Relaxed structures from a DFT study of interstitial Co in La2O3 (P-3m1)

They can include metastable forms and reference structures, such as a clean host or a free molecule. Learned potentials proposed many of the starting structures, and made any amorphous part.

A periodic cell (CoLa48O72, charge +4, atomic moments summing to 4.7 μB), relaxed in r2SCAN:
121
Lattice="-11.8058 -6.8161 0 0 -13.6322 0 -7.8705 0 12.2532" pbc="T T T"
O -1.978 -10.217 0.033
O -3.975 -6.963 0.008
O -1.933 -3.34 0.152
La -11.84 -18.206 1.477
La -9.836 -14.779 1.46
La -5.909 -14.776 1.535
La -7.847 -11.369 1.492
La -3.997 -11.385 1.463
La -5.928 -7.979 1.482
La -9.85 -7.919 1.509
La -7.866 -4.565 1.45
La -3.954 -4.53 1.542
La -1.94 -1.225 1.503
La -11.752 -11.32 1.583
La -2.019 -8.147 1.642
O -1.945 -5.78 1.986
O -7.871 -15.921 2.092
O -2.005 -12.538 2.107
O -7.923 -9.111 2.101
O -5.892 -5.696 2.133
O -11.784 -15.97 2.18
O -9.802 -12.484 2.152
O -5.941 -12.526 2.151
O -3.987 -9.153 2.21
O -11.746 -9.091 2.224
O -9.868 -5.653 2.152
O -3.973 -2.293 2.168
O -9.827 -14.72 3.867
O -7.871 -11.351 3.95
O -3.993 -11.397 3.92
O -13.798 -8.042 3.909
O -5.934 -7.969 3.941
O -7.836 -4.569 3.895
O -3.897 -4.596 3.932
O -13.792 -14.807 3.983
O -5.9 -14.78 3.962
O -11.822 -11.416 4.011
O -9.825 -7.92 3.951
O -11.897 -18.233 4.163
La -13.934 -19.449 4.456
La -7.901 -15.907 4.539
La -5.891 -5.72 4.544
La -11.724 -15.864 4.571
La -13.784 -12.531 4.608
La -9.796 -12.494 4.595
La -5.937 -12.518 4.621
La -11.79 -9.095 4.649
La -7.891 -9.092 4.604
La -3.999 -9.14 4.639
La -9.781 -5.667 4.55
La -3.953 -2.314 4.623
O -9.735 -16.935 5.905
O -7.928 -13.647 6.113
O -9.838 -10.152 6.135
O -5.903 -10.22 6.13
O -11.917 -6.964 6.122
O -7.869 -6.748 6.139
O -5.914 -3.498 6.116
O -3.919 -0.029 6.085
O -13.896 -16.968 6.193
O -11.801 -13.858 6.221
O -15.719 -13.658 6.19
O -13.801 -10.258 6.157
La -12.129 -4.706 6.921
La -7.75 -4.515 7.383
La -15.781 -18.166 7.64
La -13.841 -14.768 7.569
La -9.764 -14.746 7.585
La -15.737 -11.377 7.645
La -11.816 -11.377 7.636
La -7.882 -11.345 7.625
La -13.788 -8.002 7.626
La -9.865 -7.967 7.649
La -5.925 -7.938 7.644
La -5.896 -1.129 7.627
O -10.065 -5.479 7.904
O -15.771 -15.899 8.301
O -13.778 -12.529 8.276
O -9.842 -12.502 8.27
O -5.919 -12.501 8.274
O -15.767 -9.108 8.291
O -11.785 -9.114 8.311
O -7.905 -9.069 8.289
O -13.711 -5.648 8.261
O -7.836 -2.305 8.267
O -11.317 -16.507 8.422
O -5.995 -5.622 8.384
Co -10.277 -4.19 9.139
O -8.635 -4.425 9.877
O -13.672 -14.855 9.96
O -15.715 -18.2 10.062
O -17.697 -14.79 10.052
O -9.873 -14.778 10.075
O -15.724 -11.377 10.084
O -11.81 -11.39 10.078
O -7.887 -11.372 10.066
O -13.798 -7.963 10.059
O -17.707 -7.95 10.075
O -9.829 -7.848 10.097
O -11.514 -4.701 10.333
La -17.709 -19.307 10.724
La -15.73 -15.917 10.705
La -13.772 -12.54 10.702
La -9.84 -12.51 10.718
La -15.756 -9.104 10.716
La -11.823 -9.111 10.727
La -7.842 -9.119 10.719
La -13.779 -5.718 10.711
La -17.643 -12.542 10.771
La -7.868 -2.217 10.753
La -11.831 -15.832 10.938
La -9.792 -5.986 11.441
O -15.775 -13.632 12.131
O -17.91 -10.338 12.096
O -17.733 -17.059 12.195
O -19.528 -13.657 12.187
O -11.874 -13.728 12.199
O -13.748 -10.25 12.248
O -15.701 -6.785 12.218
O -13.695 -3.446 12.177
O -7.865 -0.052 12.236

A periodic cell (CoLa48O72, charge +5, atomic moments summing to 3.7 μB), relaxed in r2SCAN:
121
Lattice="-11.8058 -6.8161 0 0 -13.6322 0 -7.8705 0 12.2532" pbc="T T T"
O -9.887 -17.049 0.014
O -5.883 -10.233 0.009
O -1.98 -10.164 0.013
O -1.851 -3.33 0.101
La -4.006 -11.349 1.445
La -11.837 -18.179 1.475
La -9.847 -14.803 1.482
La -5.903 -14.75 1.516
La -7.859 -11.371 1.504
La -5.962 -7.97 1.473
La -9.867 -7.906 1.516
La -7.897 -4.558 1.467
La -3.993 -4.524 1.55
La -1.924 -1.212 1.497
La -11.745 -11.323 1.592
La -2.034 -8.098 1.618
O -1.968 -5.734 1.998
O -7.855 -15.908 2.112
O -5.944 -12.508 2.15
O -2.006 -12.514 2.089
O -7.95 -9.112 2.098
O -3.961 -2.278 2.139
O -11.821 -15.949 2.196
O -9.804 -12.522 2.182
O -11.747 -9.091 2.244
O -3.999 -9.115 2.187
O -5.924 -5.68 2.155
O -9.89 -5.646 2.18
O -9.839 -14.783 3.931
O -5.893 -14.759 3.943
O -4.011 -11.37 3.898
O -13.791 -8.021 3.908
O -5.959 -7.961 3.931
O -3.918 -4.573 3.932
O -13.827 -14.766 3.97
O -11.816 -11.419 4.04
O -7.883 -11.353 3.96
O -9.838 -7.904 3.966
O -7.864 -4.548 3.956
O -11.906 -18.212 4.203
La -13.96 -19.428 4.428
La -7.83 -15.875 4.522
La -5.895 -5.721 4.542
La -11.829 -15.839 4.571
La -13.804 -12.497 4.606
La -9.797 -12.51 4.604
La -5.938 -12.497 4.626
La -7.911 -9.09 4.611
La -4.022 -9.12 4.621
La -9.807 -5.685 4.584
La -3.943 -2.295 4.621
La -11.793 -9.095 4.661
O -9.761 -16.852 5.934
O -7.93 -13.657 6.124
O -3.941 -13.645 6.074
O -5.921 -10.21 6.145
O -5.885 -3.434 6.105
O -13.946 -16.928 6.161
O -11.808 -13.868 6.241
O -15.722 -13.642 6.197
O -13.819 -10.232 6.159
O -9.837 -10.117 6.161
O -11.907 -6.955 6.161
O -7.84 -6.767 6.156
La -12.258 -4.716 6.934
La -7.639 -4.508 7.356
O -9.982 -5.138 7.542
La -13.864 -14.74 7.576
La -9.766 -14.697 7.595
La -11.811 -11.341 7.645
La -7.898 -11.306 7.643
La -13.806 -8.006 7.642
La -9.863 -7.906 7.641
La -5.911 -1.114 7.65
La -15.843 -18.151 7.654
La -15.714 -11.359 7.656
La -5.937 -7.933 7.658
O -15.781 -15.89 8.312
O -13.768 -12.503 8.281
O -9.846 -12.475 8.277
O -5.954 -12.493 8.291
O -15.781 -9.095 8.31
O -11.778 -9.081 8.31
O -7.934 -9.039 8.304
O -13.784 -5.657 8.281
O -7.857 -2.327 8.275
O -11.385 -16.532 8.354
O -5.958 -5.62 8.409
Co -10.268 -4.104 9.012
O -8.737 -4.535 9.744
O -13.676 -14.838 9.962
O -9.899 -14.774 10.044
O -15.748 -18.188 10.079
O -17.705 -14.797 10.072
O -15.715 -11.36 10.097
O -11.805 -11.353 10.081
O -7.904 -11.345 10.092
O -17.734 -7.951 10.092
O -13.808 -7.949 10.073
O -9.853 -7.765 10.057
O -11.462 -4.603 10.246
La -17.733 -19.307 10.733
La -15.728 -15.911 10.715
La -13.762 -12.514 10.704
La -9.853 -12.496 10.726
La -15.764 -9.091 10.731
La -11.822 -9.073 10.721
La -7.879 -9.078 10.724
La -13.789 -5.69 10.716
La -17.614 -12.559 10.806
La -7.901 -2.24 10.754
La -11.837 -15.822 10.933
La -9.821 -5.906 11.432
O -15.771 -13.63 12.137
O -17.956 -10.366 12.083
O -11.879 -13.702 12.186
O -19.552 -13.638 12.2
O -11.884 -6.872 12.242
O -15.72 -6.758 12.235
O -13.698 -3.445 12.165
O -7.886 -0.075 12.224

A periodic cell (CoLa24O36, charge -3), relaxed in r2SCAN with forces of up to 0.20 eV/Å left:
61
Lattice="7.8705 0 -6.1266 -3.9353 6.8161 -6.1266 3.9353 6.8161 6.1266" pbc="T T T"
O 1.962 5.724 -8.318
O 5.92 5.698 -8.294
O 3.96 9.098 -8.283
La 2.026 7.968 -7.659
La 5.92 7.966 -7.661
La 3.917 4.592 -7.621
O 3.917 6.867 -6.163
O 7.755 6.889 -6.154
O 1.995 3.489 -6.129
O 5.706 3.609 -6.097
O 0.121 6.861 -6.14
O 2 10.219 -6.094
O 5.855 10.202 -6.045
O 7.903 13.139 -5.867
La 7.904 2.271 -4.661
La 4.013 2.391 -4.642
La -1.985 5.636 -4.587
La 1.927 5.715 -4.571
La 5.885 5.714 -4.616
La 0.015 9.112 -4.613
La 3.909 9.123 -4.608
La 7.759 9.138 -4.649
La 5.923 12.505 -4.622
O 5.92 1.166 -3.987
O 7.84 4.556 -4.017
O -1.924 7.957 -3.979
O 0.028 4.54 -3.925
O 3.89 4.656 -3.925
O 1.967 7.977 -3.905
O 5.826 7.96 -3.93
O 7.873 11.325 -3.868
O 3.952 11.354 -3.947
O -0.046 2.409 -2.199
O 4.1 2.419 -2.231
O 9.714 5.537 -2.183
O 5.884 5.708 -2.162
O -0.008 9.122 -2.171
O 7.696 9.158 -2.204
O 2.146 12.442 -2.157
O 1.914 5.741 -2.107
O 3.905 9.098 -2.135
La 2.217 1.169 -1.553
La 9.58 7.923 -1.592
La 0.05 11.496 -1.568
La -0.013 4.547 -1.456
La 7.813 4.536 -1.513
La 3.914 4.623 -1.473
La 5.846 7.961 -1.472
La 3.997 11.346 -1.464
La 1.925 8.021 -1.45
Co -0.011 0.902 -0.98
O 7.822 6.809 -0.061
O 2.152 3.555 0.029
O 3.945 6.844 0.014
O 1.967 10.249 -0.002
La 2.02 5.692 1.568
La 5.919 5.748 1.587
La 3.917 8.996 1.625
O 4.004 4.524 2.142
O 1.819 8.011 2.069
O 6.059 8.048 2.109

A periodic cell (CoLa24O36, charge -2, atomic moments summing to 0.7 μB), relaxed in r2SCAN with forces of up to 0.21 eV/Å left:
61
Lattice="7.8705 0 -6.1266 -3.9353 6.8161 -6.1266 3.9353 6.8161 6.1266" pbc="T T T"
O 1.915 5.667 -8.193
O 5.872 5.663 -8.196
O 3.903 9.104 -8.216
La 3.89 4.53 -7.602
La 1.945 7.954 -7.597
La 5.9 7.963 -7.526
O 1.935 3.419 -6.104
O 5.772 3.395 -6.11
O 3.877 6.811 -6.061
O 7.821 6.793 -6.119
O 0.083 6.861 -6.049
O 5.793 10.098 -6.033
O -3.009 7.346 -5.841
La 3.953 2.272 -4.634
La 1.938 5.702 -4.596
La 5.849 5.662 -4.615
La -0.027 9.066 -4.557
La 3.903 9.078 -4.595
La 7.805 9.133 -4.61
La 7.867 2.238 -4.524
La -1.959 5.717 -4.517
La 5.794 12.442 -4.546
O 7.776 4.519 -4.016
O 5.867 1.123 -3.872
O 3.89 4.545 -3.945
O 0.013 4.568 -3.904
O 5.868 7.926 -3.946
O 1.942 7.959 -3.888
O 3.838 11.315 -3.916
O 7.852 11.357 -3.876
O -1.883 8.025 -3.674
O 9.671 5.627 -2.41
O -0.046 2.314 -2.214
O 3.977 2.321 -2.191
O 5.868 5.66 -2.179
O 7.774 9.092 -2.192
O 1.975 12.533 -2.208
O 1.939 5.702 -2.129
O 0.036 9.102 -2.05
O 3.911 9.089 -2.133
La 1.995 1.211 -1.612
La 9.75 7.942 -1.6
La -0.058 11.386 -1.56
La -0.022 4.535 -1.478
La 3.904 4.549 -1.489
La 7.85 4.566 -1.516
La 5.862 7.927 -1.482
La 1.963 7.956 -1.454
La 3.864 11.365 -1.472
Co 11.239 6.504 -0.258
O 5.861 3.397 0.015
O 1.971 3.476 -0.033
O 3.929 6.812 -0.036
O 7.673 6.804 -0.002
O 2.041 10.298 0.045
La 1.897 5.667 1.445
La 5.862 5.693 1.507
La 3.897 9.134 1.503
O 3.898 4.533 2.111
O 1.908 7.983 2.056
O 5.878 7.992 2.088

A periodic cell (CoLa24O36, charge +5, net moment 4 μB), relaxed in HSE06 with forces of up to 0.16 eV/Å left:
61
Lattice="7.8705 0 -6.1266 -3.9353 6.8161 -6.1266 3.9353 6.8161 6.1266" pbc="T T T"
Co 5.462 9.519 -9.354
O 1.981 5.694 -8.273
O 5.923 5.984 -8.35
O 4.346 9.07 -8.063
La 2.095 7.955 -7.734
La 3.98 4.604 -7.593
La 5.94 7.75 -6.869
O 7.793 13.461 -6.165
O 5.886 3.665 -6.117
O 3.867 6.828 -6.113
O 0.122 6.921 -6.092
O 2.108 10.086 -6.117
O 2.034 3.431 -6.011
O 6.052 10.323 -5.939
La 7.502 2.113 -5.426
La 0.298 9.072 -4.841
O -2.082 8.497 -4.689
La 3.904 2.319 -4.601
La 2.015 5.68 -4.612
La -1.988 5.89 -4.567
La 7.932 9.239 -4.541
La 5.97 12.466 -4.534
La 6.083 5.504 -4.432
La 3.956 9.075 -4.426
O -0.109 4.58 -4.062
O 5.965 7.846 -4.091
O 5.984 1.207 -4.022
O 8.266 3.864 -3.904
O 4.041 4.591 -3.921
O 3.946 11.35 -3.93
O 8.016 11.448 -3.862
O 1.953 7.984 -3.737
O -0.907 9.116 -2.486
O 9.766 5.572 -2.272
O 4.01 2.278 -2.165
O 2.017 5.588 -2.167
O 7.88 9.119 -2.153
O 6.115 5.599 -2.128
O 4.035 9.072 -2.069
O 2.009 12.508 -2.117
O -0.038 2.256 -1.982
La -0.062 4.664 -1.662
La 9.731 7.791 -1.708
La 2.078 1.121 -1.553
La 4.057 4.572 -1.575
La 5.99 7.929 -1.487
La 0.016 11.371 -1.486
La 3.982 11.378 -1.471
La 2.125 7.873 -1.38
La 7.947 4.574 -1.124
O 2.029 3.604 -0.212
O 1.683 10.018 -0.215
O 0.073 6.554 0.044
O 3.93 6.799 -0.047
O 7.924 6.787 -0.04
La 2.084 5.686 1.452
La 5.937 5.692 1.614
La 3.996 9.114 1.559
O 4.007 4.49 2.119
O 2.02 7.931 2.11
O 5.907 7.971 2.207

A periodic cell (CoLa24O36, charge +4, net moment 5 μB), relaxed in HSE06 with forces of up to 0.15 eV/Å left:
61
Lattice="7.8705 0 -6.1266 -3.9353 6.8161 -6.1266 3.9353 6.8161 6.1266" pbc="T T T"
Co 5.465 9.467 -9.258
O 1.993 5.7 -8.277
O 5.964 5.875 -8.314
O 4.294 8.941 -8.053
La 2.059 7.956 -7.731
La 3.983 4.578 -7.592
La 5.977 7.675 -6.892
O 7.782 13.48 -6.162
O 2.03 3.405 -6.08
O 5.865 3.597 -6.066
O 3.928 6.752 -6.094
O 0.13 6.963 -6.122
O 2.106 10.103 -6.106
O 5.957 10.31 -5.896
La 7.587 2.138 -5.402
La 0.196 9.131 -4.858
La 3.926 2.322 -4.626
La 2.018 5.748 -4.648
La -1.974 5.777 -4.561
La 5.963 12.477 -4.554
La 3.952 9.107 -4.478
La 7.925 9.202 -4.543
La 6.031 5.476 -4.423
O -2.17 8.223 -4.383
O -0.038 4.562 -4.061
O 5.963 7.824 -4.111
O 6.002 1.212 -4.041
O 3.992 4.58 -3.933
O 3.94 11.375 -3.907
O 7.988 11.416 -3.864
O 8.322 3.936 -3.843
O 1.923 8.074 -3.809
O -0.8 9.255 -2.38
O 2.013 5.74 -2.282
O 4.031 2.28 -2.214
O 9.792 5.587 -2.239
O 7.863 9.093 -2.165
O 6.071 5.594 -2.138
O 4.014 9.096 -2.114
O 2.024 12.541 -2.118
O -0.035 2.245 -1.993
La 9.742 7.799 -1.697
La 2.1 1.183 -1.559
La 0.087 4.631 -1.64
La 3.923 4.577 -1.548
La 5.939 7.923 -1.509
La 0.035 11.424 -1.488
La 3.988 11.387 -1.481
La 2.086 7.939 -1.446
La 7.923 4.577 -1.177
O 2.099 3.579 -0.235
O 3.9 6.853 -0.083
O 1.752 10.109 -0.146
O 0.121 6.59 0.015
O 7.889 6.749 -0.048
La 2.08 5.636 1.424
La 3.973 9.099 1.531
La 5.948 5.718 1.604
O 4.036 4.538 2.125
O 2.005 7.923 2.118
O 5.906 7.994 2.19

A periodic cell (CoLa24O36, charge +3), relaxed in HSE06:
61
Lattice="7.8705 0 -6.1266 -3.9353 6.8161 -6.1266 3.9353 6.8161 6.1266" pbc="T T T"
Co 3.916 6.822 -9.185
O 2.34 5.91 -8.279
O 5.502 5.911 -8.29
O 3.916 8.649 -8.291
La 1.862 8.015 -7.352
La 3.926 4.451 -7.347
La 5.97 8.008 -7.349
O 1.945 3.482 -6.157
O 7.793 6.76 -6.171
O 2.043 10.215 -6.176
O 5.903 3.425 -6.141
O -0.018 6.827 -6.123
O 5.885 10.229 -6.12
O 3.927 6.831 -5.774
La 7.854 2.381 -4.887
La -1.9 5.636 -4.894
La 5.8 12.456 -4.903
La 4.009 2.191 -4.519
La 2.001 5.691 -4.514
La 5.864 5.734 -4.512
La -0.153 9.046 -4.516
La 3.898 9.054 -4.511
La 7.881 9.237 -4.517
O 6.274 0.913 -3.954
O -2.369 7.738 -3.957
O 7.851 11.815 -3.956
O 3.938 4.471 -3.917
O 7.839 4.477 -3.929
O -0.073 4.606 -3.939
O 1.872 7.99 -3.912
O 5.952 8.017 -3.907
O 3.998 11.395 -3.932
O 3.974 2.229 -2.187
O -0.03 2.363 -2.216
O 9.76 5.636 -2.202
O -0.093 9.07 -2.184
O 7.874 9.175 -2.183
O 2.035 12.472 -2.203
O 1.932 5.668 -2.113
O 5.917 5.682 -2.11
O 3.911 9.132 -2.103
La 1.9 1.143 -1.601
La 7.829 4.418 -1.597
La -0.124 4.641 -1.6
La 9.852 7.924 -1.606
La 0.008 11.408 -1.605
La 4.055 11.421 -1.603
La 3.918 4.538 -1.483
La 1.937 7.97 -1.478
La 5.906 7.966 -1.477
O 3.919 6.819 0.006
O 1.97 3.331 0.053
O 7.909 6.886 0.056
O 1.853 10.252 0.06
La 1.935 5.684 1.49
La 5.899 5.675 1.488
La 3.924 9.111 1.486
O 3.926 4.518 2.118
O 1.921 7.967 2.119
O 5.908 7.976 2.122
O 3.922 6.827 5.784

A periodic cell (CoLa24O36, charge +1, net moment 2 μB), relaxed in HSE06:
61
Lattice="7.8705 0 -6.1266 -3.9353 6.8161 -6.1266 3.9353 6.8161 6.1266" pbc="T T T"
Co 3.947 6.811 -9.189
O 2.101 5.756 -8.299
O 5.782 5.757 -8.296
O 3.934 8.941 -8.3
La 3.941 4.466 -7.52
La 1.899 7.994 -7.526
La 5.971 7.995 -7.519
O 1.986 3.429 -6.159
O 7.849 6.827 -6.156
O 5.904 3.414 -6.13
O 0.004 6.817 -6.127
O 5.904 10.226 -6.128
O 3.939 6.819 -5.916
La 7.867 2.35 -4.734
La -1.896 5.642 -4.738
La 5.839 12.46 -4.735
La 3.985 2.226 -4.572
La 2.008 5.691 -4.574
La 5.876 5.714 -4.575
La -0.071 9.068 -4.572
La 3.923 9.051 -4.574
La 7.89 9.161 -4.572
O 6.016 1.069 -3.966
O 0.001 4.563 -3.951
O -2.096 7.879 -3.962
O 7.876 11.51 -3.96
O 3.944 4.504 -3.933
O 7.855 4.535 -3.949
O 1.927 7.969 -3.933
O 5.937 7.984 -3.932
O 3.955 11.354 -3.948
O -0.009 2.316 -2.198
O 3.933 2.258 -2.178
O 5.903 5.677 -2.15
O 9.807 5.652 -2.199
O -0.017 9.098 -2.182
O 7.887 9.1 -2.18
O 2.01 12.483 -2.193
O 1.962 5.686 -2.148
O 3.941 9.096 -2.147
La 1.926 1.13 -1.556
La 7.853 4.477 -1.557
La -0.052 4.595 -1.558
La 9.866 7.921 -1.556
La 0.013 11.399 -1.557
La 4.01 11.383 -1.558
La 3.925 4.542 -1.501
La 5.915 7.948 -1.501
La 1.968 7.967 -1.501
O 1.949 3.393 0.027
O 5.914 3.389 -0.034
O 3.937 6.819 -0.002
O 7.889 6.804 0.022
O 1.961 10.245 0.031
La 1.956 5.687 1.497
La 5.905 5.669 1.499
La 3.945 9.095 1.498
O 3.932 4.54 2.143
O 1.967 7.958 2.146
O 5.909 7.95 2.145
O 3.928 6.818 5.914

A periodic cell (CoLa24O36, net moment 1 μB), relaxed in HSE06:
61
Lattice="7.8705 0 -6.1266 -3.9353 6.8161 -6.1266 3.9353 6.8161 6.1266" pbc="T T T"
O 1.997 5.634 -8.331
O 5.912 5.646 -8.29
O 3.928 9.065 -8.302
La 3.945 4.509 -7.642
La 2.012 7.856 -7.64
La 5.861 7.915 -7.649
O 5.937 3.376 -6.18
O 0.035 6.71 -6.12
O 3.899 6.774 -6.127
O 7.721 6.86 -6.118
O 5.868 10.243 -6.101
La -0.103 9.127 -4.662
La 3.934 2.173 -4.649
La 7.857 2.235 -4.627
La -1.941 5.638 -4.6
La 1.992 5.702 -4.575
La 5.889 5.685 -4.632
La 3.925 9.117 -4.62
La 7.853 9.079 -4.625
La 5.914 12.461 -4.632
O 5.926 1.092 -3.979
O 3.951 4.457 -4.001
O 7.841 4.505 -3.977
O -1.995 7.886 -3.985
O 1.893 8.022 -4.012
O 5.867 7.958 -3.988
O 7.89 11.344 -3.97
O 3.943 11.368 -3.975
O 0.055 4.578 -3.896
O -0.188 9.188 -2.252
O 3.977 2.083 -2.184
O -0.003 2.289 -2.155
O 5.935 5.657 -2.218
O 9.775 5.698 -2.151
O 3.903 9.137 -2.213
O 7.88 9.086 -2.202
O 1.956 12.468 -2.167
O 2.042 5.738 -2.084
La 4.11 4.264 -1.63
La 5.904 7.97 -1.57
La 1.795 8.26 -1.629
La 1.941 1.097 -1.485
La 0.019 4.546 -1.485
La 7.848 4.513 -1.507
La 9.842 7.983 -1.525
La -0.048 11.441 -1.525
La 3.96 11.381 -1.517
Co 3.195 6.409 -0.787
O 5.908 3.392 -0.096
O 1.894 10.242 -0.056
O 1.947 3.251 0.01
O 7.853 6.854 0.033
O 5.898 10.233 -0.015
O 4.451 7.132 0.224
La 5.914 5.715 1.544
La 1.872 5.67 1.582
La 3.989 9.102 1.559
O 3.892 4.593 2.138
O 1.977 7.952 2.158
O 5.935 7.983 2.291
O 3.908 6.787 6.065

A periodic cell (CoLa24O36, charge -1), relaxed in HSE06 with forces of up to 0.12 eV/Å left:
61
Lattice="7.8705 0 -6.1266 -3.9353 6.8161 -6.1266 3.9353 6.8161 6.1266" pbc="T T T"
O 1.953 5.717 -8.287
O 5.922 5.701 -8.258
O 3.966 9.128 -8.271
La 2.031 7.97 -7.654
La 3.916 4.581 -7.601
La 5.929 7.975 -7.649
O 0.062 6.877 -6.16
O 1.898 3.459 -6.117
O 5.716 3.548 -6.102
O 3.907 6.867 -6.147
O 7.832 6.875 -6.147
O 5.928 10.219 -6.078
O 7.89 13.033 -5.838
La 7.892 2.306 -4.626
La 4 2.357 -4.642
La -1.988 5.659 -4.558
La 1.921 5.718 -4.592
La 5.871 5.716 -4.627
La 0.002 9.146 -4.61
La 3.911 9.112 -4.621
La 7.797 9.131 -4.626
La 5.935 12.482 -4.581
O 5.926 1.153 -3.967
O 3.882 4.622 -3.957
O 7.849 4.583 -4.02
O 5.854 7.964 -3.961
O 3.941 11.356 -3.956
O 0.011 4.522 -3.901
O -1.943 7.97 -3.944
O 1.946 7.981 -3.949
O 7.887 11.305 -3.816
O 4.08 2.394 -2.23
O 5.897 5.706 -2.185
O 9.789 5.657 -2.215
O 0 9.134 -2.18
O 3.898 9.104 -2.183
O 7.718 9.131 -2.168
O 2.041 12.513 -2.203
O 0.005 2.272 -2.127
O 1.921 5.728 -2.148
La 2.222 1.167 -1.602
La 9.598 7.955 -1.601
La -0.007 4.533 -1.483
La 3.915 4.616 -1.51
La 7.849 4.571 -1.535
La 1.935 7.998 -1.499
La 5.825 7.966 -1.503
La 0.023 11.421 -1.547
La 3.946 11.357 -1.503
Co 0.009 0.949 -0.671
O 7.841 6.815 -0.07
O 5.934 3.455 0.033
O 2.14 3.566 0.004
O 3.928 6.875 -0.015
O 2 10.246 0.002
La 1.974 5.698 1.499
La 5.948 5.697 1.513
La 3.936 9.089 1.563
O 1.909 7.985 2.124
O 5.976 7.997 2.112
O 3.967 4.609 2.153

A periodic cell (CoLa24O36, charge -2, net moment 1 μB), relaxed in HSE06:
61
Lattice="7.8705 0 -6.1266 -3.9353 6.8161 -6.1266 3.9353 6.8161 6.1266" pbc="T T T"
O 5.942 5.512 -8.38
O 2.014 5.68 -8.303
O 3.906 9.008 -8.347
La 3.934 4.49 -7.664
La 5.8 7.735 -7.739
La 1.947 7.949 -7.637
Co 6.704 9.751 -6.845
O 2.064 3.424 -6.169
O 3.976 6.73 -6.161
O 1.989 10.154 -6.167
O 5.919 3.411 -6.075
O 0.129 6.834 -6.08
O 5.389 10.514 -5.83
La -1.915 5.568 -4.663
La 7.865 2.246 -4.632
La 3.991 2.311 -4.637
La 2.027 5.709 -4.586
La 5.953 5.664 -4.605
La -0.004 9.052 -4.59
La 3.922 9.138 -4.555
La 7.853 9.08 -4.646
La 5.855 12.495 -4.596
O 5.898 1.15 -3.961
O 7.902 4.495 -3.977
O 0.106 4.561 -3.963
O -1.976 7.858 -4.037
O 7.871 11.353 -3.98
O 3.975 4.563 -3.924
O 5.897 7.935 -3.935
O 1.96 7.963 -3.897
O 3.865 11.384 -3.817
O 3.959 2.301 -2.165
O -0.002 2.366 -2.169
O 5.929 5.668 -2.168
O 9.751 5.711 -2.208
O 0.002 9.092 -2.152
O 2.042 5.726 -2.134
O 3.958 9.067 -2.131
O 7.89 9.059 -2.149
O 2.15 12.587 -2.108
La 0.093 11.65 -1.668
La 9.903 7.942 -1.58
La 1.954 1.199 -1.543
La 3.983 4.545 -1.48
La 7.88 4.477 -1.53
La 0.083 4.574 -1.493
La 5.93 7.927 -1.506
La 1.962 8.004 -1.473
La 4.005 11.347 -1.454
O 1.993 3.392 -0.031
O 0.039 6.625 0.005
O 4.007 6.846 -0.002
O 2.204 10.284 0.037
O 7.828 6.817 0.062
La 2.01 5.702 1.522
La 3.961 9.053 1.537
La 5.929 5.782 1.554
O 3.994 4.495 2.068
O 1.928 7.998 2.093
O 5.998 8.058 2.166
O 3.911 6.86 6.057

A periodic cell (CoLa24O36, charge -3), relaxed in HSE06:
61
Lattice="7.8705 0 -6.1266 -3.9353 6.8161 -6.1266 3.9353 6.8161 6.1266" pbc="T T T"
O 2.075 5.742 -8.286
O 5.912 5.712 -8.331
O 3.98 9.078 -8.324
La 1.929 7.955 -7.725
La 3.956 4.597 -7.58
La 5.908 7.941 -7.648
O 1.932 3.693 -6.187
O 6.033 3.622 -6.052
O 4.08 6.863 -6.132
O 7.807 6.935 -6.052
O 5.955 10.063 -6.107
O 7.748 13.404 -6.098
O 0.067 6.58 -5.999
O 2.221 10.204 -5.952
La 4.044 2.397 -4.929
La 0.115 9.076 -4.676
La 7.905 2.413 -4.583
La -2.007 5.602 -4.585
La 1.903 5.579 -4.569
La 3.964 9.04 -4.559
La 5.943 5.753 -4.539
La 7.861 9.06 -4.508
La 5.897 12.569 -4.54
O -1.946 7.95 -4.179
O 6.021 1.265 -4.029
O 4.036 4.644 -3.963
O 1.998 7.93 -3.953
O -0.116 4.455 -3.905
O 7.843 4.615 -3.839
O 5.929 7.973 -3.768
O 4.049 11.265 -3.847
O 7.859 11.291 -3.836
Co 2.898 1.659 -3.089
O -0.028 9.032 -2.264
O 9.868 5.56 -2.195
O 1.834 5.737 -2.19
O 1.867 12.359 -2.059
O -0.133 2.123 -2.008
O 5.854 5.686 -2.005
O 3.913 9.082 -2.045
O 7.852 9.053 -1.822
La 3.759 4.575 -1.563
O 3.932 2.306 -1.489
La -0.008 4.442 -1.503
La 9.806 7.76 -1.45
La 1.939 7.96 -1.458
La -0.037 11.251 -1.484
La 4.008 11.437 -1.468
La 7.84 4.52 -1.43
La 5.795 7.923 -1.321
La 1.877 1.002 -1.136
O 3.629 6.76 -0.082
O 8.106 6.525 -0.022
O 1.77 3.631 0.096
O 1.799 10.136 0.107
O 5.901 7.894 1.358
La 1.998 5.657 1.525
La 6.067 5.622 1.662
La 3.962 9.051 1.697
O 3.985 4.502 2.116
O 1.917 7.915 2.294
